Simulation summary

According to HISS, Mg3Ga [P-6m2] has a D(E) averaged from about 0.2 eV below to about 0.2 eV above EF of 0.321 states/eV per atom. According to r2SCAN, Fe-site Pt (Pt(Fe)) in FeMnCaSi2 [I-4m2] (1 in every 5 substituted) has a D(E) averaged from about 0.4 eV below to about 0.4 eV above EF of 0.472 states/eV per atom, a spin polarization around the Fermi energy of -6.01 %, a total spin moment per cell of 18.5 μ_B and a maximum local spin moment of 2.793 μ_B. At the PBEsol level, a slab model of the (111) surface of Tl3Sr (around 8 angstroms thick, outermost strontium swapped out for calcium) (remark: doubtful: the k-mesh, or the interpolation on it, may be too coarse) shows a D(E) averaged from about 0.2 eV below to about 0.2 eV above EF of 0.762 states/eV per atom. At the AM05 level, SnGeTa2O6 [C2] (remark: doubtful: it includes the strain energy of another functional's geometry) shows an E_form of -2.07 eV atom⁻¹. According to PET-OMat-S (machine-learned potential), SrBaTe2 [R-3m] has a mean atomic volume of 41.2 Å³ per atom. According to HSE06, a neutral Mo vacancy in TaW2Mo [Imm2] (36-atom cell) has a D(E) averaged from about 0.4 eV below to about 0.4 eV above EF of 0.412 states/eV per atom. According to BEEF-vdW, BiCu4In4Sb3 [P-43m] has a theoretical VBM–CBM gap of 0.00 eV. At the BLYP level, Ru substituting for Ag in Ag [Fm-3m] (1 in 27) (remark: doubtful: it includes the strain energy of another functional's geometry) shows a substitution energy E_sub of 1.75 eV. According to GW (G0W0@r2SCAN), LaBrI2 [P21/m] has a theoretical smallest direct gap of 4.782 eV. According to PBEsol, the (10-10) surface of CrIr5 [P-62m] (16.2 Å film) has a surface energy γ of 3.74 J/m^2. According to r2SCAN, Co-site Pt (Pt(Co)) in CoU [I213] (1 in every 16 substituted) has a theoretical highest occupied to lowest unoccupied eigenvalue gap of 0.000 eV. According to v2-sregTM, AlMo [Fd-3m] has a D(E) averaged from about 0.2 eV below to about 0.2 eV above EF of 0.270 states/eV per atom. According to r2SCAN, Cd-site Ga (Ga(Cd)) (site 2 of 2) in Zn3Cd2Te5 [Cm] (1 in every 6 substituted) has a substitution energy E_sub of 1.27 eV. At the PBEsol level, Ga4YbMg [P-6m2] shows a D(E) averaged from about 0.2 eV below to about 0.2 eV above EF of 0.371 states/eV per atom, a modulus of rigidity (Hill average) of 37.97 GPa, a Young's modulus (Voigt–Reuss–Hill average) of 95.27 GPa, a C11 of 118.6 GPa, a C12 of 62.47 GPa and a C13 of 32.72 GPa. At the r2SCAN level, Ba2Au [I4/mcm] shows a D(E) averaged from about 0.4 eV below to about 0.4 eV above EF of 0.939 states/eV per atom. According to r2SCAN+D3(BJ)-ATM, O-site Cl (Cl(O)) (4-fold site) in tetragonal TiSrO3 [I4/mcm] (1 in every 24 substituted) has a theoretical maximum gap around the Fermi energy of 2.413 eV and a theoretical highest occupied to lowest unoccupied eigenvalue gap of 0.000 eV. Measurements on undoped TiSrO3 (perovskite, I4/mcm) find a band gap of 3.22 eV (single crystal, 8 K, photoluminescence).